PET-OMAD-S (machine-learned potential) gives theta-Al<sub>2</sub>O<sub>3</sub> (+1% [010] uniaxial strain, lateral dimensions fixed) a lowest zone-centre optic mode frequency (negative when imaginary) of 189.6 1/cm.
DFT (PBE) predicts that hexagonal close-packed V has an atomic volume of 13.8 Å^3/atom. When V (Im-3m) is measured, the volume is 13.86 Å³/atom (diffraction).
DFT (PBE) predicts that B<sub>2</sub>LiNaO<sub>4</sub> (space group I-4) (uniaxial [110] strain of -2.4%) has an atomic volume of 8.1 Å^3/atom.
DFT (PBEsol) gives HgTiNSb (space group P3m1) (remark: doubtful: it includes the strain energy of another functional's geometry) an E<sub>form</sub> of 0.18 eV/atom.
PET-OMAD-S+D3(BJ) (machine-learned potential) predicts that beta-GaS (space group P63/mmc) (+4.5% biaxial strain in the (0001) plane, other dimensions held) (remark: without LO-TO splitting) has a highest Γ-point phonon frequency of 335 1/cm. Measurements on unstrained GaS (β, P63/mmc) find a highest zone-centre phonon of 360.7 cm⁻¹ (298 K, A1g mode, Raman).
PBEsol+U predicts that HfSe<sub>8</sub>Ti<sub>2</sub>Zr (space group Pm) (remark: doubtful) has a reciprocal of the direction-averaged inverse hole effective mass of 0.621 m_e.
DFT (PBEsol) predicts that Ruddlesden-Popper O<sub>4</sub>SnSr<sub>2</sub> (space group I4/mmm) has an effective mass of electrons of 0.35 m_e.
SevenNet-l3i5 (machine-learned potential) predicts that GeBiSbTe₄ (space group P2) has an E<sub>form</sub> of -0.09 eV/atom.
DFT (LDA) predicts that Rh<sub>3</sub>W (space group P6<sub>3</sub>/mmc) ((0001) plane strained biaxially by +2%) has a density of electronic states g(E) within roughly 0.2 eV on either side of the Fermi level of 0.753 states/eV per atom.
DFT (PBE) gives N<sub>2</sub>NbTa (space group P-6m2) (uniaxial [0001] strain of +2%) a mean strain normal to the load axis of -0.326 %.
DFT (r2SCAN) gives an ultrathin sheet of CrGe<sub>2</sub>Te<sub>6</sub>W (remark: doubtful) an electron affinity of 4.81 eV.
DFT (PBE) predicts that wurtzite AlAs (space group P6<sub>3</sub>mc) has an atomic volume of 23.5 Å^3/atom. As measured, AlAs (F-43m) has a volume of 22.67 Å³/atom (diffraction).
DFT (PBEsol) predicts that ScBiAl2O6 (space group P4/mmm) (remark: doubtful) has a reciprocal of the direction-averaged inverse hole effective mass of 0.950 m_e.
r2SCAN+SOC gives AlH<sub>4</sub>Th<sub>2</sub> (space group I4/mcm) a density of electronic states g(E) within roughly 0.4 eV on either side of the Fermi level of 0.248 states/eV per atom.
DFT (PBEsol) predicts that In3AlO6 (space group R3) (+1.5% biaxial strain in the (11-20) plane, other dimensions held) has a calculated minimum direct band gap of 1.619 eV.
DFT (r2SCAN) predicts that AlBGaN<sub>3</sub> (space group P3m1) (P = 9 GPa) has a reciprocal of the direction-averaged inverse hole effective mass of 0.584 m_e.
hybrid DFT (HSE06) gives an ultrathin sheet of S<sub>3</sub>Sb<sub>4</sub>Se<sub>3</sub> a calculated minimum direct band gap of 1.797 eV.
DFT (PBEsol) gives perovskite F<sub>3</sub>NaZn ((001)-plane biaxial strain: +3%, cell clamped out of plane) an effective mass of electrons of 0.48 m_e.
DFT (PBE) predicts that NbSe<sub>3</sub>Ta (space group P2<sub>1</sub>/m) (P = 2 GPa) has an atomic volume of 20.0 Å^3/atom.
DFT (PBE) predicts that AsBiCaMg<sub>2</sub> (space group P3m1) has an atomic volume of 27.1 Å^3/atom.
DFT (PBEsol) gives an ultrathin sheet of GeS (+2.4% in-plane biaxial strain) an ionization potential (IP) of 4.94 eV.
SevenNet-0 (machine-learned potential) predicts that Ca<sub>6</sub>O<sub>8</sub>Sn (space group Fm-3m) has an E<sub>form</sub> of -2.76 eV/atom.
DFT (r2SCAN) predicts that Mo (P = 6 GPa) has an atomic volume of 15.3 Å^3/atom. Experimentally, Mo (Im-3m) at ambient pressure has a volume of 15.58 Å³/atom (diffraction).
hybrid DFT (HSE06) predicts that an ultrathin sheet of Al<sub>2</sub>SSe (-0.75% in-plane biaxial strain) has a calculated minimum direct band gap of 3.533 eV.